First-principles data

r2SCAN meta-GGA predicts that monoclinic titanium dioxide (TiO2) (space group C2/c) has a mean atomic volume of 16.1 Å^3/atom. In experiments on TiO2 (P42/mnm), the volume is 10.39 Å³/atom (300 K, diffraction).
r2SCAN meta-GGA gives orthorhombic TiZrSi4 (space group F222) a mean atomic volume of 15.4 Å^3/atom.
DFT (PBEsol) gives Co3NiSi4 (space group R3) a mean atomic volume of 10.7 Å^3/atom.
PBE+D3(BJ) gives tetragonal Mg2Sn3CdO6 (space group P4mm) a mean atomic volume of 15.7 Å^3/atom.
rigid-ion Morse (force field) predicts that tetragonal ZnMgO2 (space group I4_1/amd) (-0.5% axial strain in the [100] direction) has a mean atomic volume of 9.3 Å^3/atom.
DFT (PBE) gives tetragonal Al4Pd4ZrSr (space group P4mm) a mean atomic volume of 18.8 Å^3/atom.
DFT-LDA gives orthorhombic chromium trioxide (CrO3) (space group Ama2) a mean atomic volume of 12.9 Å^3/atom. Measurements on it find a volume of 14.71 Å³/atom (diffraction).
DFT (PBE) gives Ca2ZrTiO6 (space group P4/mmm) a mean atomic volume of 13.0 Å^3/atom.
PBE+U gives monoclinic CoSrC2O6 (space group C2/m) a mean atomic volume of 12.0 Å^3/atom.
PBE+D3(BJ) predicts that TaWS3Se (space group P3m1) has a mean atomic volume of 18.7 Å^3/atom.
DFT (PBE) gives CsY2CAs (space group P4mm) a mean atomic volume of 35.1 Å^3/atom.
DFT-LDA predicts that monoclinic In2BrI (space group Cm) (-1% equibiaxial strain in (001)) has a mean atomic volume of 30.7 Å^3/atom.